DFT results

When Bi$_{3}$Br$_{7}$Te [P3m1] is calculated with HSE06 hybrid DFT, the theoretical smallest valence-to-conduction band separation at the same k-point is 3.05 eV, the theoretical fundamental gap including spin–orbit effects is 1.84 eV and the theoretical min. direct gap (incl. SOC) is 2.13 eV.
We ran r2SCAN+U on CoMgO$_{6}$Y$_{2}$ [R$\bar{3}$] and found that its theoretical smallest valence-to-conduction band separation at the same k-point is 1.74 eV.
We ran GW (G₀W₀@HSE06) on Ba3SiO [Imma] and found that its theoretical smallest valence-to-conduction band separation at the same k-point is 0.52 eV, its quasiparticle weight at the valence band maximum is 0.71, its CBM quasiparticle weight Z is 0.73, its theoretical fundamental gap including spin–orbit effects is 0.52 eV and its theoretical min. direct gap (incl. SOC) is 0.52 eV. In the lab, Ba3SiO (orthorhombic inverse perovskite, Pnma) shows a band gap of 0.62 eV (ceramic, 300 K, diffuse reflectance).
When C$_{18}$H$_{18}$ClNO [P$\bar{1}$] is calculated with HSE06 hybrid DFT, the theoretical smallest valence-to-conduction band separation at the same k-point is 3.86 eV and the theoretical fundamental gap including spin–orbit effects is 3.84 eV.
When C$_{14}$H$_{26}$NiO$_{6}$ [P$\bar{1}$] is calculated with HSE06 hybrid DFT, the theoretical smallest valence-to-conduction band separation at the same k-point is 4.14 eV.
We ran HSE06 hybrid DFT on O$_{7}$Ti$_{2}$V$_{2}$ [P1] and found that its theoretical smallest valence-to-conduction band separation at the same k-point is 2.23 eV.
We ran HSE06 hybrid DFT on CaMgSe2 [Cmcm] and found that its theoretical smallest valence-to-conduction band separation at the same k-point is 3.19 eV and its theoretical fundamental gap including spin–orbit effects is 3.14 eV.
When Cl$_{6}$Cs$_{2}$SrTi [Fm$\bar{3}$m] is calculated with HSE06 hybrid DFT, the theoretical smallest valence-to-conduction band separation at the same k-point is 2.76 eV.
When C$_{4}$H$_{6}$S$_{4}$ [P2$_{1}$/c] is calculated with HSE06 hybrid DFT, the theoretical smallest valence-to-conduction band separation at the same k-point is 1.92 eV and the theoretical fundamental gap including spin–orbit effects is 1.79 eV.
We ran HSE06 hybrid DFT on F$_{2}$O$_{2}$Se$_{2}$ [C2] and found that its theoretical smallest valence-to-conduction band separation at the same k-point is 2.30 eV and its theoretical fundamental gap including spin–orbit effects is 2.29 eV.
When BrH$_{2}$Tb [R$\bar{3}$m] is calculated with r2SCAN+rVV10 (remark: 4f levels left out), the theoretical smallest valence-to-conduction band separation at the same k-point is 2.27 eV.
We ran HSE06 hybrid DFT on LiMnP4O12 [P1] and found that its theoretical smallest valence-to-conduction band separation at the same k-point is 3.40 eV.
When NaTlCa2F8 [Pmmm] is calculated with r2SCAN meta-GGA, the theoretical smallest valence-to-conduction band separation at the same k-point is 2.96 eV and the theoretical fundamental gap including spin–orbit effects is 2.97 eV.
We ran HSE06 hybrid DFT on AcPr$_{2}$S$_{6}$Tl$_{3}$ [C2/m] (remark: 4f levels left out) and found that its theoretical smallest valence-to-conduction band separation at the same k-point is 2.86 eV, its theoretical fundamental gap including spin–orbit effects is 2.37 eV and its theoretical min. direct gap (incl. SOC) is 2.73 eV.
We ran r2SCAN meta-GGA on Na3Y3ZrS8 [R-3m] and found that its theoretical smallest valence-to-conduction band separation at the same k-point is 2.23 eV.
When Gd$_{4}$N$_{2}$Se$_{3}$ [C2/m] is calculated with HSE06 hybrid DFT, the theoretical smallest valence-to-conduction band separation at the same k-point is 2.24 eV.
When Li$_{2}$Rb$_{2}$SSe [P4mm] is calculated with r2SCAN+rVV10, the theoretical smallest valence-to-conduction band separation at the same k-point is 3.24 eV.
We ran HSE06 hybrid DFT on BiCuO$_{5}$Ru [C2/c] and found that its theoretical smallest valence-to-conduction band separation at the same k-point is 0.53 eV, its theoretical fundamental gap including spin–orbit effects is 0.41 eV and its theoretical min. direct gap (incl. SOC) is 0.46 eV.
We ran HSE06 hybrid DFT on CuF$_{5}$Ga [Immm] and found that its theoretical smallest valence-to-conduction band separation at the same k-point is 4.73 eV.
When AgBaH$_{4}$Na [P3m1] is calculated with HSE06 hybrid DFT, the theoretical smallest valence-to-conduction band separation at the same k-point is 3.65 eV and the theoretical fundamental gap including spin–orbit effects is 3.27 eV.
When AgBaF$_{6}$ [P$\bar{1}$] is calculated with HSE06 hybrid DFT, the theoretical smallest valence-to-conduction band separation at the same k-point is 2.26 eV.
We ran HSE06 hybrid DFT on K$_{3}$S$_{6}$ScU$_{2}$ [C2/m] and found that its theoretical smallest valence-to-conduction band separation at the same k-point is 0.60 eV.
We ran HSE06 hybrid DFT on Cl$_{5}$FeNa [C2/c] and found that its theoretical smallest valence-to-conduction band separation at the same k-point is 1.09 eV.
When CKNO [Ima2] is calculated with r2SCAN meta-GGA, the theoretical smallest valence-to-conduction band separation at the same k-point is 5.52 eV.